W3Cr (Pm-3n) | M06-SX | computed Eg: 0.00 eV
cadmium silicon diphosphide (CdSiP2) (I-42d), (001)-plane biaxial strain: -1.5%, cell clamped out of plane | hybrid DFT (HSE06) | computed Eg: 2.06 eV [expt.: unstrained CdSiP2 (chalcopyrite, I-42d): band gap = 2.15 eV]
zinc-blende beryllium selenide (F-43m) | DD-r2SCANH | computed Eg: 3.99 eV [expt.: band gap = 4.2 eV]
In2Al2NP3 (C2) | hybrid DFT (HSE06) | computed Eg: 1.33 eV